First-principles data

When cubic perovskite PbSnO3 [Pm-3m] (at 6 GPa) is calculated with PBEsol, the min. optical phonon freq. at Γ (imag. as negative) is -109.3 cm-1.

When Ag2CuSn [I-4m2] is calculated with AM05, the ΔEf is 0.05 eV per atom.

When Sc2InN3 [Immm] (+2.4% (001) biaxial strain) is calculated with PBEsol, the computed Eg^dir is 1.722 eV.

We ran PET-MAD-S 1.6+D3(BJ) (machine-learned potential) on Ba2SrSn3O9 [P4/mmm] (+1.5% (001) biaxial strain) and found that its atomic volume is 14.0 Å³/atom.

When TiNbVN3 [C2/m] is calculated with PBE, the N(E) within ~0.4 eV of EF is 0.540 states/eV per atom and the energy relative to the ordered Imm2 structure is -4.147 meV/atom.

When TmGdFe8B2 [P6/mmm] is calculated with PBE+U, the ΔEf is -0.23 eV per atom.

We ran PBEsol on CoRuCu4 [R-3m] (at the lattice parameters of CoNiCu4) and found that its computed band gap is 0.00 eV.

When Ga4PAs3 [Pc] (+3% (010) biaxial strain) is calculated with GFN1-xTB (tight binding), the strain energy is 15.11 meV/atom and the average of the two in-plane principal stresses (tension taken as positive) is 3.312 GPa.

When GaAlO3 [R32] (ordering with R32 symmetry, 12% of pairs unlike) is calculated with SevenNet-0 (machine-learned potential), the configurational energy relative to the ordered R32 structure containing 75% unlike pairs is 1.113 meV/atom.

When La2O3 (Ia-3) is measured, the volume is 18.62 Å³/atom (diffraction). When La2O3 (lanthanum oxide) [P-4m2] is calculated with PBEsol, the atomic volume is 18.1 Å³/atom.

When periclase (magnesium oxide) (+3% (111) biaxial strain) is calculated with LDA, the strain energy is 19.71 meV/atom and the average of the two in-plane principal stresses (tension taken as positive) is 11.14 GPa.

When V6AlIn [Pm-3] is calculated with SevenNet-l3i5 (machine-learned potential), the polycrystalline longitudinal sound velocity is 5.287 km/s, the transverse wave speed cT in a polycrystalline solid is 2.046 km/s and the elastic Debye temperature θD is 280.9 K.